How well do first-principles methods describe SrP2 (P21/c)?

Direct gap. Calculations give 1.28 eV with r²SCAN, 0.80 eV with GGA-PBEsol, 0.77 eV with LDA, 0.84 eV with vdW-DF3-opt2, 2.00 eV with GW (G₀W₀@r2SCAN), 1.10 eV with sX-LDA and 1.70 eV with HSE. Measurements give 1.5 eV (smallest direct gap, UV-vis spectroscopy).

Band gap. Calculations give 0.97 eV with r2SCAN+rVV10, 0.87 eV with sX-LDA, 1.73 eV with G0W0 with spin-orbit coupling, 1.44 eV with HSE, 1.60 eV with DD-r2SCANH with spin-orbit coupling, 0.62 eV with vdW-DF3-opt2, 0.57 eV with GGA-PBEsol, 0.53 eV with LDA, 1.73 eV with GW (G₀W₀@r2SCAN) and 1.05 eV with r²SCAN. Measurements give 1.3 eV (UV-vis spectroscopy).